Calculated properties

Crystal  Space group  Case  Method  Remark  Result  experimental value
hexagonal Ta2WSe6  P-6m2, no. 187  -  TM  doubtful: it includes the strain energy of another functional's geometry  formation energy -0.75 eV atom⁻¹  -
CuIn3  P63/mmc  -  LDA  doubtful: it includes the strain energy of another functional's geometry  total energy with respect to the P3m1 structure 64.71 meV atom⁻¹  -
trigonal WMnSrO6  P312, no. 149  -  SevenNet-l3i5 (machine-learned potential)  -  minimum optical phonon frequency ω_min at the Γ point (imaginary modes negative) 103.9 cm⁻¹  -
orthorhombic BeCs2Si  Cmcm, no. 63  -  PBEsol  -  electron band mass 0.58 mₑ  -
cubic AgBC4As4  P-43m, no. 215  -  HSE03  -  calculated direct band gap 3.383 eV; direction-averaged hole mass mh (harmonic mean) 2.285 mₑ; median ħω of optical transitions 4.737 eV  -
1T-TiS2  P-3m1  -2% uniaxial strain along [0001]  GFN1-xTB (tight binding)  doubtful: it relaxed to a cell whose proportions differ from the given one's by over 8%  volume per atom 17.1 Å³/atom  unstrained TiS2 (P-3m1): volume = 18.96 Å³/atom (diffraction)
orthorhombic ZrSiO4  Cmmm, no. 65  -  AM05  -  formation energy -2.95 eV atom⁻¹  ZrSiO4 (phase not stated): formation enthalpy = -2033 kJ/mol (298 K)
tetragonal In5Ru4Fe  P4/mmm, no. 123  at 7.5 GPa  PBEsol  -  volume per atom 15.4 Å³/atom  -
SnPt2Se6  C2/m  +1% uniaxial strain along [010], other dimensions held  rev-vdW-DF2  doubtful  electron band mass 0.39 mₑ  -
triclinic Sb4O2S2TeSe  P-1, no. 2  P-1 order with 67% unlike pairs  HSE06+D3  doubtful: the cells may differ in a second way, such as a distortion that only some of them made, so their differences needn't come from the stated change  calculated bandgap energy 1.30 eV  -
orthorhombic ordered InGaSn0.5Ge0.5Se3  Amm2, no. 38  +2.25% biaxial strain in the (001) plane  MGGAC  -  density of states within about 0.4 eV of the Fermi energy 0.361 states/eV per atom  -
C10H6O6  C2/c  at 6 GPa  r²SCAN+D3(BJ)  doubtful  direction-averaged hole mass mh (harmonic mean) 1.433 mₑ  -
trigonal GaSiO3  P-31m, no. 162  -  MACE-MPA-0 (machine-learned potential)  -  minimum optical phonon frequency ω_min at the Γ point (imaginary modes negative) 174.6 cm⁻¹  -
monoclinic SnZnY2O6  C2/m, no. 12  -  r2SCAN  -  a-axis length 9.829 Å; unit-cell parameter b 5.524 Å; unit-cell edge length c 5.453 Å; crystal density 6.113 g/cm3; average nearest-neighbor distance 2.074 Å; β (conventional cell) 122.8 °  -
tetragonal Ru2Sr3O7  -  -1% biaxial strain in the (110) plane  r2SCAN  -  a-axis length 3.936 Å; unit-cell edge length c 20.09 Å; crystal density 6.157 g/cm3; average nearest-neighbor distance 2.108 Å; shortest Sr–neighbor distance in the first coordination shell 2.407 Å; d_max from Sr to its first coordination shell 2.819 Å  unstrained Ru2Sr3O7 (I4/mmm): a = 3.88, c = 20.68 Å
ScNi2Cd  Fm-3m  -  HSE06  -  formation energy -0.31 eV atom⁻¹  -
orthorhombic Sn2Fe  Fddd, no. 70  -  PBEsol  -  minimum optical phonon frequency ω_min at the Γ point (imaginary modes negative) 58.75 cm⁻¹  -
tetragonal ZnCo2Lu3  P4/mmm, no. 123  -  HSE06  -  density of states within about 0.2 eV of the Fermi energy 0.491 states/eV per atom; spin polarization ratio near the Fermi energy 11.37 %; maximum spin magnetic moment on a single atom 1.608 μ_B  -
triclinic SnAgCl3  P1, no. 1  -  PBEsol  -  arithmetic mean of the Voigt and Reuss shear moduli 2.81 GPa; E_VRH 7.86 GPa; ν (Hill average) 0.399; longitudinal sound speed in the polycrystalline material 2.133 km s⁻¹; vt (polycrystal) 0.876 km s⁻¹  -
tetragonal Ga5CoFe4  P4/mmm, no. 123  -2% biaxial strain in the (001) plane  PBEsol  -  density of states within about 0.2 eV of the Fermi energy 0.976 states/eV per atom; spin polarization ratio near the Fermi energy -67.55 %; maximum spin magnetic moment on a single atom 0.713 μ_B; strain energy 7.626 meV atom⁻¹; direction-averaged in-plane stress σip (positive for tension) -5.026 GPa  -
MgSe  I-43m  -  evGW0@r²SCAN  -  calculated direct band gap 5.116 eV; median ħω of optical transitions 8.501 eV  MgSe (zinc blende, F-43m): band gap = 4.05 eV (300 K)
rhombohedral FeBiO3  R-3c, no. 167  -  PBEsol  doubtful: two programs disagree under PBEsol  magnetic moment per atom 0.60 μ_B/atom  FeBiO3 (perovskite): saturation moment per atom = 0.01 μB (in a saturating field, 5 K, weak ferromagnetism of canted antiferromagnet, epitaxial film, SQUID magnetometry)
MoAs2  C2/m  +1% biaxial strain in the (010) plane  HSE06  -  calculated bandgap energy 0.00 eV  unstrained MoAs2 (C2/m): band gap = 0 eV (a metal, no gap)
Cd5Hg2Se7  R3m  -  HSE06  -  calculated direct band gap 0.799 eV  -